Q: What does optB86b-vdW give for the Fe_Pt^0 defect in cubic MoFe4Pt (space group F-43m) (pure-element reservoirs, 24-atom supercell) (remark: doubtful: it includes the strain energy of another functional's geometry)?
A: The formation enthalpy is 1.22 eV.

Q: What does LDA give for P substituting for Sb (5-fold site) in USb2 (space group P4/nmm) (1 in 16) (remark: doubtful: it includes the strain energy of another functional's geometry)?
A: The substitutional energy is -0.35 eV.

Task: estimate the PBEsol result for trigonal Ba2NiPtO6 (space group P3m1).
Answer: enthalpy of mixing ΔH_mix from the P63mc end members BaNiO3 and BaPtO3 5.464 meV/atom

Task: estimate the PBEsol result for tetragonal V3B2 (space group P4/mbm).
Answer: volume per atom 9.6 A^3/atom
Experiment gives it a volume of 10.02 Å³/atom (diffraction).